Crystal  Space group  Functional  Cell volume per atom [Å³/atom]  experimental value
In₄SbTe₃  Pm3̄m  r2SCAN+rVV10  29  -
AgIn2SbTe2  I-4m2  HSE06  34  -
Mg₂CrGa₃ intermetallic  Amm2  r2SCAN  18  -
tungsten oxide (WO₃)  Pbcm  HSE06  14  WO3 (P21/c): volume = 13.22 Å³/atom (diffraction)
TiBe  Pm-3m  r2SCAN  13  -
indium gallium selenide (InGaSe₃)  P6₁  r2SCANh  27  -
HgTeO₄  C2/c  HSE06  18  -
BaCd intermetallic  Pm3̄m  r2SCAN+rVV10  37  -